Q: What does MACE-MPA-0 (machine-learned potential) give for NiAl5 (space group No. 38)?
A: The lowest Γ-point phonon frequency excluding acoustic modes (imaginary reported as negative) is 57.61 cm-1.

Q: What does PBEsol give for CsPbBr2I (space group No. 74) (C2/m order)?
A: The hole conductivity effective mass (directional harmonic mean) is 0.123 m₀ and the total energy with respect to the P4/mmm-ordered phase is 0.949 meV atom⁻¹.

Q: What does PBEsol give for tetragonal perovskite PTO (+1.5% biaxial strain in the (001) plane, other dimensions held)?
A: The mean NN distance is 2.004 Å, the shortest O nearest-neighbour distance is 1.763 Å and the maximum first-shell O–neighbour separation r_max is 1.998 Å.

Task: estimate the PBEsol result for 3R-silver indium oxide (-2.4% biaxial strain in the (10-10) plane).
Answer: V/N 14.3 Å^3/atom
In the lab, unstrained AgInO2 (R-3m) shows a volume of 14.63 Å³/atom (diffraction).

Q: What does LAK give for Pb4SnTe5 (space group No. 139) (remark: doubtful: it includes the strain energy of another functional's geometry)?
A: The formation energy per atom is -0.35 eV/atom.

Q: What does PBE give for a 2D form of PbSn3O4?
A: The lattice parameter a is 4.103 Å, the lattice constant b is 7.360 Å, the mean NN distance is 2.227 Å and the thickness between the outermost atoms is 2.412 Å.

Q: What does PET-MAD-S 1.6 (machine-learned potential) give for PtCuAl4 (space group No. 65)?
A: The V/N is 16.6 Å^3/atom.

Task: estimate the PET-OMAD-S (machine-learned potential) result for SiO2 (silica) (space group No. 46) (at 16 GPa).
Answer: V/N 10.8 Å^3/atom
Measurements on SiO2 (P3221) at ambient pressure find a volume of 12.56 Å³/atom (298 K, diffraction).

Q: What does PET-OMAD-S (machine-learned potential) give for Ge3Si2 (space group No. 166) (+1.2% biaxial strain in the (0001) plane)?
A: The strain energy is 3.110 meV atom⁻¹ and the average in-plane stress (tensile positive) is 1.903 GPa.

Q: What does LDA give for W3MoO12 (space group No. 65)?
A: The V/N is 13.6 Å^3/atom.

Task: estimate the WC result for CdGeO3 (cadmium metagermanate) (space group No. 167) (+2% biaxial strain in the (0001) plane).
Answer: conduction-band effective mass 0.16 m₀

Q: What does PBEsol give for Mg7HgSe6Te2 (space group No. 38)?
A: The V/N is 28.1 Å^3/atom.

Task: estimate the rev-vdW-DF2 result for PbSeO3 (lead selenite) (space group No. 11) (+1% uniaxial strain along [100], other dimensions held).
Answer: calculated band gap 2.87 eV
In experiments on unstrained PbSeO3 (P21/m), the band gap is 3.17 eV.

Task: estimate the SevenNet-l3i5 (machine-learned potential) result for Ti3Co2NiSi3 (space group Amm2) (+0.75% biaxial strain in the (001) plane).
Answer: V/N 13.1 Å^3/atom

Task: estimate the SCAN result for Zn2Ge2AsP3 (space group No. 5).
Answer: hole conductivity effective mass (directional harmonic mean) 0.203 m₀

Task: estimate the PBE result for CaBe2CS (space group P3m1) (+3.6% biaxial strain in the (0001) plane).
Answer: V/N 13.7 Å^3/atom